First-principles data

Calculations on Ga2AgZr in P4/mmm (at 3 GPa) with PET-OMAD-S (machine-learned potential) yield a volume per atom of 16.6 Å^3/atom.
Calculations on Co5As in Cmmm with r2SCAN (remark: doubtful: it relaxed to a cell whose proportions differ from the given one's by over 8%) yield a near-Fermi-level density of states (DOS, window half-width ≈ 0.2 eV) of 0.778 states/eV per atom, a spin polarization around the Fermi energy of -56.43 %, an isotropic shear modulus μ (Hill approximation) of 54.92 GPa, a Hill Young's modulus EH of 144.3 GPa, a highest spin moment of any atom of 2.011 μB and a Poisson's ratio (Hill) of 0.314.
With PBEsol, we obtain for ScAlPAs in R3m (-0.5% biaxial strain in the (11-20) plane) (remark: without LO-TO splitting) a highest optical phonon frequency at Γ of 417 cm⁻¹.
Calculations on SnIrCoTi in I-4m2 with r2SCAN (remark: without LO-TO splitting) yield a highest optical phonon frequency at Γ of 278 cm⁻¹.
Calculations on SnSi2Ge3 in Cm ((001)-plane biaxial strain: -2%) with GFN1-xTB (tight binding) yield a volume per atom of 24.0 Å^3/atom.
With LDA, we obtain for Bi3S3O2 in I4/mmm (uniaxially strained by +3% along [100], zero transverse strain) (remark: doubtful: the gap is so narrow that the bands may be crossed or inverted) a computed min. direct gap of 0.172 eV.
Calculations on W2SrO6 in C2/m ((001)-plane biaxial strain: -1%) with HSE06 yield a lowest Γ-point phonon frequency excluding acoustic modes (imaginary reported as negative) of 111.3 cm⁻¹.
With HSE06, we obtain for GaZn2Pt in P63/mmc a ΔHf of -0.55 eV/atom.
Calculations on FeY3Sb in Pm-3m with r2SCAN (remark: without LO-TO splitting) yield a highest optical phonon frequency at Γ of 166 cm⁻¹.
With PET-MAD-S 1.6 (machine-learned potential), we obtain for phi-In2Ag (at 1 GPa) (remark: without LO-TO splitting) a highest optical phonon frequency at Γ of 175 cm⁻¹.
Calculations on Cu3Al2Ge in R-3m with PBEsol yield a ΔHf of -0.01 eV/atom.
With PET-OMAD-S (machine-learned potential), we obtain for GaAlP2O8 in C2 a volume per atom of 14.7 Å^3/atom.
Measurements on unstrained Nb3Sb (Pm-3n) find a volume of 18.19 Å³/atom (diffraction). With r2SCAN+SOC, we obtain for Nb3Sb in Pm-3n (+1.2% biaxial strain in the (110) plane) a volume per atom of 18.6 Å^3/atom.
Calculations on Bi2Li5Cs in P3m1 with r2SCAN yield a lowest Γ-point phonon frequency excluding acoustic modes (imaginary reported as negative) of 22.96 cm⁻¹.
Calculations on In2NaKIBr3 in Pm with PBEsol yield a ΔHf of -1.15 eV/atom.
Calculations on Ag3Te2 in P-3m1 with LDA yield a lowest Γ-point phonon frequency excluding acoustic modes (imaginary reported as negative) of 75.41 cm⁻¹.